We ran DFT (PBE) on trigonal Al3SbAs2 (P3m1) (remark: doubtful) and found that its volume is 26 Å³ per atom.
When tetragonal ScGaAlN3 (I4mm) (ε_biax = -2% in the (001) plane) is calculated with CHGNet 0.3.0+D3(BJ) (machine-learned potential), the volume is 10 Å³ per atom.
When InCu7O4 (P2/m) (+3% uniaxial strain along [001]) is calculated with SevenNet-0+D3(BJ) (machine-learned potential) (remark: doubtful: it relaxed to a cell whose proportions differ from the given one's by over 8%), the volume is 13 Å³ per atom.
When Cu2ZnGeSe4 (I-42m) is measured, the volume is 21.73 Å³/atom (diffraction). When kesterite-type Cu2ZnGeSe4 is calculated with DFT (r2SCAN), the volume is 22 Å³ per atom.
We ran DFT (PBE) on rhombohedral Y3LuO6 (R3) (ε_biax = +1.2% in the (0001) plane) and found that its volume is 15 Å³ per atom.
We ran DFT (PBEsol) on monoclinic SnSi2C3 (Cm) and found that its volume is 16 Å³ per atom.
When orthorhombic HfSnO4 (Pmmn) is calculated with MACE-MPA-0 (machine-learned potential), the volume is 11 Å³ per atom.
We ran DFT (PBE) on orthorhombic Mn2FeGe (Ama2) and found that its volume is 12 Å³ per atom.